Within PET-OMat-S (machine-learned potential), MnFe2PdNi8 (space group P4mm) is found to have a formation energy from the elements of -0.09 eV/atom.

As measured, unstrained InN (P63mc) has a volume of 15.39 Å³/atom (diffraction). indium nitride (space group F-43m) (-1.5% uniaxial strain along [110]) was studied in GGA-PBE, where its V/N equals 16.2 Å³ per atom.

Ru6PtNiSi4 (space group Pm) was studied in PET-OMat-S (machine-learned potential), where its lowest zone-centre optic mode frequency (negative when imaginary) equals 93.20 cm^-1.

Hf2NiCu (space group Amm2) (-0.8% biaxial strain in the (010) plane) was studied in GGA-PBEsol (remark: doubtful), where its average of the two in-plane principal stresses (tension taken as positive) equals -1.547 GPa.

In the lab, HfGeTe4 (Cmc21) shows a band gap of 0.6 eV (UV-vis-NIR absorption). Within r2SCAN+rVV10, HfGeTe4 (space group Cmc21) is found to have a calculated band-gap energy of 0.48 eV.

Within PET-OMat-S+D3(BJ) (machine-learned potential), GaB3N3P (space group Pmm2) is found to have a V/N of 11.3 Å³ per atom.

Within Stillinger-Weber (force field), CdZnSSe (space group P3m1) (+2.4% biaxial strain in the (0001) plane, other dimensions held) (remark: without LO-TO splitting) is found to have a highest optical phonon frequency at Γ of 410 cm^-1.

RhNi2Cu2 (space group I4/mmm) (on the lattice of CoNi2Cu2) was studied in vdW-DF-C09, where its calculated band-gap energy equals 0.00 eV.